Simulation summary

| Crystal | Space group | Case | observed | Theory | Result |
|---|---|---|---|---|---|
| CuInTe2 | I-42d | - | band gap = 1.0 eV, density = 6.1 g/cm³ (chalcopyrite) | HSE06 hybrid DFT | calculated minimum direct band gap 1.03 eV; theoretical density 5.89 g/cc; energy above the lowest-energy combination of other phases -65 meV/atom |
| Sc3Pd | Cmcm, No. 63 | - | - | r2SCAN meta-GGA | calculated electronic band gap 0.00 eV |
| ordered In0.75Ga0.25P | Pmn2_1, No. 31 | bands: hse06, direction: fastest, kelvin: 300, field: 100, length: 50 | - | ensemble Monte Carlo (on r2SCAN's valleys corrected by HSE06) | MC-simulated electron mobility μ_n along the applied field 3300 cm2/V·s |
| TiSi3C4 | P3m1, No. 156 | - | - | HSE06 hybrid DFT | formation energy per atom -0.19 eV/atom |
| ordered Mg0.25Zn0.75S | P-43m, No. 215 | - | - | r2SCAN+rVV10 | formation energy per atom -1.13 eV/atom |
| Ti8O5N3F8 | Pmmm, No. 47 | - | - | r2SCAN, from the optical spectrum | Drude plasma frequency 3.20 eV |
| CaLaO2(O2) | Cm, No. 8 | - | - | r2SCAN meta-GGA | theoretical density 4.37 g/cc; energy above the lowest-energy combination of other phases 113 meV/atom; cohesive energy 5.43 eV/atom |
| Ge7Se | P2/m, No. 10 | - | - | HSE06 hybrid DFT | net spin moment 0.00 μB per atom |
| BaTiNb2N4 | P4/nmm, No. 129 | spin-orbit: if heavy | - | r2SCAN with the coupling to phonons | γ (r2SCAN, with SOC correction if any) 9.42 mJ/(mol K²) |
| Ta8MoGa2Ge | Cccm, No. 66 | - | - | r2SCAN meta-GGA | mean atomic volume 16.9 Å3/atom |
| SbSe | P-3m1, No. 164 | - | - | r2SCAN+D4 | B_0 32 GPa |
| chalcopyrite copper gallium telluride | - | - | band gap = 1.23 eV (chalcopyrite), band gap = 1.2 eV (chalcopyrite, 300 K), density = 5.99 g/cm³ (chalcopyrite) | HSE06+D3 | calculated minimum direct band gap 1.57 eV; calculated E_gap with SO coupling 1.33 eV; theoretical density 6.15 g/cc; energy above the lowest-energy combination of other phases -46 meV/atom |
| Sr2BiI | R-3m, No. 166 | - | - | HSE06 hybrid DFT | calculated electronic band gap 1.56 eV |
| Mg2HgCdS4 | P-42m | - | - | HSE06 hybrid DFT | calculated minimum direct band gap 2.54 eV |
| Sc5HfTi2N8 | C2/m | double counting: following, kelvin: 600, wavelength: 555 | - | r2SCAN+DMFT at 600 K with no U on the anions, paramagnetic, from the conductivity under 0.5 eV | DMFT plasma frequency from the optical conductivity below 0.5 eV 5.22 eV |
| MnFeNi2B4 | Imm2 | - | - | r2SCAN meta-GGA | B_0 260 GPa |
| cuprous oxide (Cu2O) | Cmce, No. 64 | - | Cu2O (cubic, Pn-3m): formation enthalpy = -168.6 kJ/mol | r2SCAN+U | formation energy per atom -0.52 eV/atom |
| Al2Ge7Se | I-4m2, No. 119 | - | - | r2SCAN+rVV10 | theoretical density 4.61 g/cc; energy above the lowest-energy combination of other phases 33 meV/atom; cohesive energy 4.00 eV/atom |
| LiBiO2 | P2_1/c, No. 14 | - | - | r2SCAN+rVV10 | net spin moment 0.00 μB per atom |
| Sb2Te | P-3m1, No. 164 | (10-14) surface plane | - | r2SCAN+rVV10 | specific surface energy 0.40 J/m² |
| Li2BeSiO4 | P21/c | - | - | r2SCAN meta-GGA | modulus of elasticity in shear 68 GPa; Young modulus 171 GPa |
| Lu2IBr5 | Fdd2 | - | - | r2SCAN meta-GGA | theoretical density 5.03 g/cc; energy above the lowest-energy combination of other phases 3 meV/atom; cohesive energy 4.07 eV/atom |
| ZnAlON | Pca2_1, No. 29 | - | - | r2SCAN meta-GGA | mean atomic volume 11.0 Å3/atom |
| In2BiAs2 | P-6m2, No. 187 | (11-20) surface plane | - | r2SCAN+rVV10 | specific surface energy 0.43 J/m² |
| Sm3Ni6Sb5 | Pmmn, No. 59 | - | - | r2SCAN+rVV10 | formation energy per atom -0.71 eV/atom |
| TiPtSi | F-43m, No. 216 | temperature: 300 | - | Boltzmann equation in PET-OMat, on a structure that the potential relaxed and DFT didn't | average lattice thermal conductivity at 300 K from the Boltzmann transport equation with a machine-learned potential 25.94 W m⁻¹ K⁻¹; phonon thermal conductivity in the direction of highest conductivity at 300 K from Boltzmann transport calculations with an ML potential 25.94 W m⁻¹ K⁻¹; κ_L along the lowest-κ direction at 300 K (MLIP, BTE) 25.94 W m⁻¹ K⁻¹; ratio of largest to smallest principal lattice thermal conductivity at 300 K from the phonon Boltzmann equation with a machine-learnt potential 1.00; directionally averaged lattice thermal conductivity κ_L of the isotopically pure crystal at 300 K from the phonon BTE with an ML potential 27.12 W m⁻¹ K⁻¹; average phonon linewidth-to-frequency ratio at 300 K from the Boltzmann transport equation with a machine-learned interatomic potential 0.43 % |
| NdDyBiO4Br | P4mm, No. 99 | carriers: electrons, per-atom: 0.05 | - | r2SCAN meta-GGA | T_c at 0.05 e/atom electron doping (r2SCAN) 4.0 K; superconducting T_c from an anisotropic r2SCAN calculation with 0.05 extra electrons/atom 4.0 K; λ (r2SCAN, electron doping of 0.05 e/atom) 0.71; r2SCAN logarithmically averaged phonon energy ħω_log with 0.05 added electrons per atom 11.6 meV |
| Pt2SnO6 | C2/m, No. 12 | - | - | HSE06 hybrid DFT | formation energy per atom -0.85 eV/atom |
| SiAs4S8 | I-4 | carriers: holes | - | PBEsol, with HSE06's band energies | percentage of hole resistivity due to acoustic phonon scattering (rounded to the nearest 5%) 15 %; m*_DOS,h (HSE06 bands) 6.40 m₀ |
| MnHg2In4Pb2 | P2/m | - | - | r2SCAN meta-GGA | modulus of elasticity in shear 14 GPa; Young modulus 38 GPa |
| MoBO4 | I41/amd | - | - | r2SCANh | calculated electronic band gap 1.84 eV |
| lithium metasilicate (Li2SiO3) | Cmc2_1, No. 36 | temperature: 300 | - | r2SCAN meta-GGA | largest principal value of the r2SCAN BTE lattice thermal conductivity tensor at 300 K 15.95 W m⁻¹ K⁻¹; r2SCAN-BTE orientationally averaged lattice thermal conductivity at 300 K in the isotopically pure limit 13.55 W m⁻¹ K⁻¹; proportion of heat-carrying phonon scattering due to four-phonon interactions in an r2SCAN BTE calculation at 300 K 7.0 %; r2SCAN BTE mean free path Λ_50 at 50% thermal conductivity accumulation at 300 K 46.4 nm; lattice thermal conductivity along the a axis at 300 K from the Boltzmann transport equation with r2SCAN 11.29 W m⁻¹ K⁻¹; lattice thermal conductivity along the b axis at 300 K (BTE, r2SCAN) 12.85 W m⁻¹ K⁻¹ |